compound & space group & system & theory & remark & result & observed \\
\hline
LaBaF$_{5}$ & P2$_{1}$/c & - & DFT (r2SCAN) & - & crystallographic density D$_{x}$ 5.66 g cm⁻³; energy above the convex hull of competing phases 27 meV atom⁻¹; cohesive energy 5.83 eV/atom & - \\
YScSe3 & Pnma & temperature: 300 & hybrid DFT (HSE06) & - & κ$_{ph}$ at 300 K along the most thermally conductive direction, from the BTE at the HSE06 level 1.68 W/mK; average isotopically pure lattice thermal conductivity at 300 K (BTE, HSE06) 1.49 W/mK; 4-phonon scattering normalised by total scattering for heat-transporting modes at 300 K (phonon Boltzmann equation, HSE06 hybrid DFT) 18.0 %; phonon mean free path at 50% cumulative lattice thermal conductivity at 300 K (BTE, HSE06) 6.4 nm; lattice contribution to the a-axis thermal conductivity at 300 K (HSE06 + BTE) 1.68 W/mK; HSE06 phonon thermal conductivity in the b direction at 300 K from Boltzmann transport theory 1.50 W/mK & - \\
Fe8Co2Si & C2/m & (001) surface & DFT (r2SCAN) & - & γ$_{surf}$ 2.3 J/m^2 & - \\
CsCuSe2 & Pmmm & - & DFT (r2SCAN) & - & theoretical energy gap 0.0 eV & - \\
Cr$_{2}$F$_{5}$ & C2/c & - & hybrid DFT (HSE06) & - & theoretical energy gap 2.6 eV & - \\
TiIn$_{2}$O$_{5}$ & Pnma & - & DFT (r2SCAN) & - & net magnetic moment μ 0.0 μB per atom & - \\
Al$_{3}$NiHf$_{2}$ & R-3m & - & DFT (r2SCAN) & - & modulus of rigidity (G) 104 GPa; E 251 GPa & - \\
trigonal V$_{6}$C$_{5}$ & - & - & DFT (r2SCAN) & - & mean atomic volume 10 Å3/atom & volume 9.79 Å³/atom (diffraction) \\
GaTi$_{4}$C$_{2}$ & P6$_{3}$/mmc & (10-11) surface & r2SCAN+rVV10 & - & electron work function 3.8 eV & - \\
GaBe$_{2}$AgSe$_{4}$ & I-42m & - & DFT (r2SCAN) & - & modulus of rigidity (G) 32 GPa; E 83 GPa & - \\
EuRu2As2 & I4/mmm, #139 & - & DFT (r2SCAN) & - & highest magnetic moment on any atom 6.82 μB; volume magnetization μ$_{0M}$ 0.86 T; magnitude of the spin polarisation P at the Fermi energy 32 %; magnetic energy difference ΔE = E$_{other}$ − E$_{FM}$ (lowest-energy other order) 10 meV per magnetic atom & saturation moment per atom 1.352 μB (polycrystal, 2 K, SQUID magnetometry in 10 kOe) \\
MoO2 & Pnma & temperature: 300 & Boltzmann equation in PET-MAD, on a structure that the potential relaxed and DFT didn't & - & mean lattice thermal conductivity κ$_{L}$ at 300 K (BTE, machine learning potential) 11.12 W/mK; lattice thermal conductivity along the most conductive direction at 300 K from the Boltzmann transport equation with a machine-learned potential 12.94 W/mK; κ$_{L}$ along the lowest-κ direction at 300 K (MLIP, BTE) 9.55 W/mK; anisotropy factor κ$_{lat}$(max)/κ$_{lat}$(min) at T = 300 K from the BTE with MLIP force constants 1.36; mean lattice contribution to the thermal conductivity at 300 K with all elements monoisotopic (Boltzmann equation, machine-learnt potential) 11.39 W/mK; average fractional linewidth Γ/ω at T = 300 K from the phonon BTE with an ML potential 1.16 % & - \\
NaCuNiSnO4 & P2/m & - & r2SCAN with the gap of HSE06, with independent particles & - & film extinction coefficient at 248 nm 0.91; film RI at 248 nm 2.47 & - \\
La$_{2}$TeBr$_{2}$ & R-3m & (0001) surface & r2SCAN+rVV10 & - & electron work function 3.8 eV & - \\
Zr2TlC & P63/mmc & - & DFT (r2SCAN) & - & mean atomic volume 19 Å3/atom & - \\
SmVO3 & Pnma & bands: r2scan, kelvin: 600 & r2SCAN+DMFT on the frontier bands at 600 K, paramagnetic & 4f levels left out; 4f moments left out & paramagnetic gap from DMFT on the frontier bands 1.8 eV; screened local moment along a single axis in paramagnetic frontier-band DMFT 2 μB & - \\
Cd$_{3}$Zr$_{2}$ & I4/mmm & - & DFT (r2SCAN) & - & mean atomic volume 21 Å3/atom & - \\
Ru$_{2}$MgSc$_{3}$ & P4/mmm & - & anisotropic Eliashberg theory in r2SCAN & - & anisotropic Eliashberg Tc with the r2SCAN functional (incl. SOC correction, if any) 0.0 K & - \\
Y2Co3Ru & R-3m & - & DFT (r2SCAN) & - & heat of formation -0.2 eV/atom & - \\
Pt$_{2}$CsS$_{3}$ & R-3m & - & r2SCAN, of the electrons alone, at long wavelengths & - & refractive index anisotropy (Δn) 1.034; refractive index 2.672 & - \\
Hf$_{3}$CSb & Pm-3m & - & DFT (r2SCAN) & - & net magnetic moment μ 0.0 μB per atom & - \\
AlIn$_{2}$Sb$_{3}$ & I-4m2 & - & hybrid DFT (HSE06) & - & κ$_{ph}$ at 300 K along the most thermally conductive direction, from the BTE at the HSE06 level 15.50 W/mK & - \\
Ba$_{3}$LiN & P6$_{3}$/mmc & - & DFT (r2SCAN) & the magnetic order is undecided & net magnetic moment μ 0.1 μB per atom & - \\
CdAlSbS & R3m & - & r2SCAN's bands fitted to HSE06's (with spin-orbit coupling) & - & HSE06 band gap of the underlying bands, including spin–orbit coupling 0.88 eV & - \\
InCd$_{2}$AgS$_{4}$ & Cm & (001) surface & r2SCAN+rVV10 & may be polar & γ$_{surf}$ 0.6 J/m^2 & - \\
MgPt3O6 & Cmmm & - & r2SCAN+U & - & four-phonon contribution to the total scattering rate of heat-carrying phonons at 300 K (BTE, r2SCAN+U) 6.4 %; enhancement of lattice thermal conductivity by isotopic purification at 300 K (r2SCAN+U) 1.31 % & - \\
Mo$_{2}$CuO$_{7}$ & P2/c & - & derived from Berry phases for the Born charges (r2SCAN+U) & - & largest principal component of the Born dynamical charge on molybdenum 6.79 e & - \\
Co$_{8}$Fe & I4/mmm & (411) surface & DFT (r2SCAN) & - & γ$_{surf}$ 2.6 J/m^2 & - \\
Ti2Sn3O10 & P-421m & - & G0W0 with the Bethe-Salpeter equation (from r2SCAN) & - & theoretical optical bandgap at the G0W0/BSE level 3.19 eV; lowest G₀W₀-BSE excitation energy at Q = 0 3.19 eV; theoretical E$_{b}$ of the optical-gap exciton 0.30 eV & - \\
wurtzite CdTe & P6$_{3}$mc & (10-10) surface & r2SCAN+rVV10 & - & γ$_{surf}$ 0.3 J/m^2 & - \\
Al$_{6}$Pd$_{5}$ & Immm & - & DFT (r2SCAN) & - & theoretical energy gap 0.0 eV & - \\
SnIn$_{4}$Se$_{4}$ & Pa-3 & - & DFT (r2SCAN) & - & phonon thermal conductivity κ$_{ph}$ in the direction where it is highest, from the Boltzmann equation with r2SCAN at 300 K 2.83 W/mK & - \\